Computed values

Crystal & Space group & System & experiment & Theory & Remark & Result \\
\hline
RhAl$_{3}$S$_{6}$(11$\bar{2}$0) slab & R$\bar{3}$, No. 148 & film 9.0 angstroms in thickness & - & HISS & doubtful: it includes the strain energy of another functional's geometry & surface energy 0.7 J/m2 \\
Al5As2Sb3 & Cm & P substituting for As (site 1 of 2), 1 in 6 & - & DFT-r2SCAN & - & lattice constant a 13.96 Å; lattice constant b 4.217 Å; lattice constant c 10.34 Å; mean distance from the doped site to its 4 nearest neighbours 2.429 Å; change in volume per atom -0.737 % \\
BiSbSe$_{2}$Te & P2$_{1}$/m, No. 11 & two-dimensional crystal, number of layers: 2 & bulk BiSbSe2Te (alloy, R-3m): band gap = 0.26 eV (5 K, onset of infrared transmittance) & HISS+SOC & - & computed band gap 0.7 eV \\
SrLaIr$_{2}$Ga$_{2}$ & P$\bar{3}$m1, No. 164 & $\mathrm{Ru_{Ir}}$ center, 1 out of 8 & - & MACE-MPA-0 (machine-learned potential) & - & substitution energy 1.0 eV \\
W$_{4}$S$_{7}$Te & Pm, No. 6 & $\mathrm{P_{S}}$ center (site 7 of 7), 1 out of 28 & - & HSE06+D3(BJ) & doubtful: it includes the strain energy of another functional's geometry & substitution energy 2.1 eV \\
SrGa$_{2}$Te$_{4}$ & Cccm, No. 66 & - & SrGa2Te4 (I4/mcm): band gap = 0.93 eV (powder, 295 K, diffuse reflectance) & HSE06@PBE & - & computed widest gap near the Fermi level 1.078 eV; computed gap between filled and empty levels 1.078 eV \\
HgZnS2 & Pmc21 & Cu substituting for Zn, 1 in 8 & - & DFT-r2SCAN & - & lattice constant a 3.943 Å; lattice constant b 6.912 Å; lattice constant c 6.568 Å; mean distance from the doped site to its 4 nearest neighbours 2.289 Å; change in volume per atom -0.766 % \\
Hg$_{3}$ZnSe$_{2}$Te$_{2}$ & R3m, No. 160 & neutral $\mathrm{V_{Hg}}$ center (site 3 of 3), 32-atom cell, chemical potentials of the pure elements & - & DFT-HSE06 & doubtful: it includes the strain energy of another functional's geometry & formation energy 1.8 eV \\
keatite (silica) & P4$_{3}$2$_{1}$2, No. 96 & $\mathrm{As_{Si}}$ center (site 1 of 2), 1 out of 12 & - & DFT-PBEsol & - & substitution energy 6.5 eV \\
MgZnGeSiO$_{6}$ & Cc, No. 9 & - & - & vdW-DF-C09 & doubtful & hole mass (harmonic mean over directions) 3.474 m_e \\
Pb5CdSe3Te3 & Pmm2 & - & - & HSEsol & - & computed widest gap near the Fermi level 0.798 eV; computed gap between filled and empty levels 0.798 eV \\
Zn$_{5}$S$_{2}$SeTe$_{2}$(0 1 0) slab & Cm, No. 8 & film 6.0 angstroms in thickness & - & DFT-r2SCAN & - & electron affinity 3.5 eV \\